Calculated properties

monoclinic Ca2HoTaO6 [P21/c] by r²SCAN => lattice thermal conductivity along a at 300 K by the Boltzmann equation in r2SCAN 3.04 W/(m K), lattice thermal conductivity along b at 300 K by the Boltzmann equation in r2SCAN 2.97 W/(m K), lattice thermal conductivity along c at 300 K by the Boltzmann equation in r2SCAN 3.15 W/(m K), free path beyond which half of the heat is carried at 300 K by the Boltzmann equation in r2SCAN 25.9 nm, mean lattice thermal conductivity with one isotope of each element at 300 K by the Boltzmann equation in r2SCAN 3.13 W/(m K), share of the heat-carrying phonons' scattering that is by four-phonon collisions at 300 K by the Boltzmann equation in r2SCAN 14.1 %
tetrarooseveltite (bismuth arsenate) by r²SCAN => lattice thermal conductivity along a at 300 K by the Boltzmann equation in r2SCAN 2.91 W/(m K), lattice thermal conductivity along b at 300 K by the Boltzmann equation in r2SCAN 2.91 W/(m K), lattice thermal conductivity along c at 300 K by the Boltzmann equation in r2SCAN 2.01 W/(m K), free path beyond which half of the heat is carried at 300 K by the Boltzmann equation in r2SCAN 5.5 nm, mean lattice thermal conductivity with one isotope of each element at 300 K by the Boltzmann equation in r2SCAN 2.61 W/(m K), share of the heat-carrying phonons' scattering that is by four-phonon collisions at 300 K by the Boltzmann equation in r2SCAN 10.3 %
rhombohedral Bi2SeS2 [R-3m] by r²SCAN+rVV10 => lattice thermal conductivity along a at 300 K by the Boltzmann equation in r2SCAN 3.12 W/(m K), lattice thermal conductivity along b at 300 K by the Boltzmann equation in r2SCAN 3.12 W/(m K), lattice thermal conductivity along c at 300 K by the Boltzmann equation in r2SCAN 0.94 W/(m K), free path beyond which half of the heat is carried at 300 K by the Boltzmann equation in r2SCAN 31.7 nm, mean lattice thermal conductivity with one isotope of each element at 300 K by the Boltzmann equation in r2SCAN 2.40 W/(m K), share of the heat-carrying phonons' scattering that is by four-phonon collisions at 300 K by the Boltzmann equation in r2SCAN 8.6 %; vs experiment: Bi2SeS2 (Pnma): thermal conductivity = 0.72 W/(m K) (polycrystal, 98% dense, 295 K, less the electrons' part, laser flash), thermal conductivity = 0.87 W/(m K) (polycrystal, 99% dense, 295 K, less the electrons' part, laser flash)
La3AlO6 [Cmc21] by r²SCAN => lattice thermal conductivity along a at 300 K by the Boltzmann equation in r2SCAN 2.84 W/(m K), lattice thermal conductivity along b at 300 K by the Boltzmann equation in r2SCAN 2.25 W/(m K), lattice thermal conductivity along c at 300 K by the Boltzmann equation in r2SCAN 3.81 W/(m K), free path beyond which half of the heat is carried at 300 K by the Boltzmann equation in r2SCAN 33.7 nm, mean lattice thermal conductivity with one isotope of each element at 300 K by the Boltzmann equation in r2SCAN 2.97 W/(m K), share of the heat-carrying phonons' scattering that is by four-phonon collisions at 300 K by the Boltzmann equation in r2SCAN 8.3 %
monoclinic zirconium molybdate (ZrMo2O8) [C2/m] by r²SCAN+rVV10 => lattice thermal conductivity along a at 300 K by the Boltzmann equation in r2SCAN 2.10 W/(m K), lattice thermal conductivity along b at 300 K by the Boltzmann equation in r2SCAN 2.83 W/(m K), lattice thermal conductivity along c at 300 K by the Boltzmann equation in r2SCAN 1.51 W/(m K), free path beyond which half of the heat is carried at 300 K by the Boltzmann equation in r2SCAN 8.0 nm, mean lattice thermal conductivity with one isotope of each element at 300 K by the Boltzmann equation in r2SCAN 2.15 W/(m K), share of the heat-carrying phonons' scattering that is by four-phonon collisions at 300 K by the Boltzmann equation in r2SCAN 23.1 %
monoclinic Sr2InTaO6 [P21/c] by r²SCAN => lattice thermal conductivity along a at 300 K by the Boltzmann equation in r2SCAN 4.06 W/(m K), lattice thermal conductivity along b at 300 K by the Boltzmann equation in r2SCAN 3.97 W/(m K), lattice thermal conductivity along c at 300 K by the Boltzmann equation in r2SCAN 4.20 W/(m K), free path beyond which half of the heat is carried at 300 K by the Boltzmann equation in r2SCAN 26.6 nm, mean lattice thermal conductivity with one isotope of each element at 300 K by the Boltzmann equation in r2SCAN 4.09 W/(m K), share of the heat-carrying phonons' scattering that is by four-phonon collisions at 300 K by the Boltzmann equation in r2SCAN 8.8 %
CaNb2O6 [P21/c] by r²SCAN => lattice thermal conductivity along a at 300 K by the Boltzmann equation in r2SCAN 6.09 W/(m K), lattice thermal conductivity along b at 300 K by the Boltzmann equation in r2SCAN 3.40 W/(m K), lattice thermal conductivity along c at 300 K by the Boltzmann equation in r2SCAN 3.59 W/(m K), free path beyond which half of the heat is carried at 300 K by the Boltzmann equation in r2SCAN 15.4 nm, mean lattice thermal conductivity with one isotope of each element at 300 K by the Boltzmann equation in r2SCAN 4.37 W/(m K), share of the heat-carrying phonons' scattering that is by four-phonon collisions at 300 K by the Boltzmann equation in r2SCAN 5.1 %
Co2Si-type distrontium germanide by r²SCAN => lattice thermal conductivity along a at 300 K by the Boltzmann equation in r2SCAN 1.17 W/(m K), lattice thermal conductivity along b at 300 K by the Boltzmann equation in r2SCAN 1.23 W/(m K), lattice thermal conductivity along c at 300 K by the Boltzmann equation in r2SCAN 1.26 W/(m K), free path beyond which half of the heat is carried at 300 K by the Boltzmann equation in r2SCAN 10.4 nm, mean lattice thermal conductivity with one isotope of each element at 300 K by the Boltzmann equation in r2SCAN 1.23 W/(m K), share of the heat-carrying phonons' scattering that is by four-phonon collisions at 300 K by the Boltzmann equation in r2SCAN 9.0 %
Y2TeS2 [Immm] by r²SCAN => lattice thermal conductivity along a at 300 K by the Boltzmann equation in r2SCAN 6.10 W/(m K), lattice thermal conductivity along b at 300 K by the Boltzmann equation in r2SCAN 5.99 W/(m K), lattice thermal conductivity along c at 300 K by the Boltzmann equation in r2SCAN 3.91 W/(m K), free path beyond which half of the heat is carried at 300 K by the Boltzmann equation in r2SCAN 25.6 nm, mean lattice thermal conductivity with one isotope of each element at 300 K by the Boltzmann equation in r2SCAN 5.40 W/(m K), share of the heat-carrying phonons' scattering that is by four-phonon collisions at 300 K by the Boltzmann equation in r2SCAN 21.2 %
RbV3O8 [P21/m] by r²SCAN => lattice thermal conductivity along a at 300 K by the Boltzmann equation in r2SCAN 2.01 W/(m K), lattice thermal conductivity along b at 300 K by the Boltzmann equation in r2SCAN 1.67 W/(m K), lattice thermal conductivity along c at 300 K by the Boltzmann equation in r2SCAN 0.77 W/(m K), free path beyond which half of the heat is carried at 300 K by the Boltzmann equation in r2SCAN 4.3 nm, mean lattice thermal conductivity with one isotope of each element at 300 K by the Boltzmann equation in r2SCAN 1.50 W/(m K), share of the heat-carrying phonons' scattering that is by four-phonon collisions at 300 K by the Boltzmann equation in r2SCAN 11.0 %
tetragonal In2GeSe [I-42d] by r²SCAN => lattice thermal conductivity along a at 300 K by the Boltzmann equation in r2SCAN 6.16 W/(m K), lattice thermal conductivity along b at 300 K by the Boltzmann equation in r2SCAN 6.16 W/(m K), lattice thermal conductivity along c at 300 K by the Boltzmann equation in r2SCAN 5.99 W/(m K), free path beyond which half of the heat is carried at 300 K by the Boltzmann equation in r2SCAN 110.2 nm, mean lattice thermal conductivity with one isotope of each element at 300 K by the Boltzmann equation in r2SCAN 6.16 W/(m K), share of the heat-carrying phonons' scattering that is by four-phonon collisions at 300 K by the Boltzmann equation in r2SCAN 17.3 %
trigonal SrZn2P2 [P-3m1] by r²SCAN+rVV10 => lattice thermal conductivity along a at 300 K by the Boltzmann equation in r2SCAN 10.25 W/(m K), lattice thermal conductivity along b at 300 K by the Boltzmann equation in r2SCAN 10.25 W/(m K), lattice thermal conductivity along c at 300 K by the Boltzmann equation in r2SCAN 6.56 W/(m K), free path beyond which half of the heat is carried at 300 K by the Boltzmann equation in r2SCAN 54.7 nm, mean lattice thermal conductivity with one isotope of each element at 300 K by the Boltzmann equation in r2SCAN 9.56 W/(m K), share of the heat-carrying phonons' scattering that is by four-phonon collisions at 300 K by the Boltzmann equation in r2SCAN 11.9 %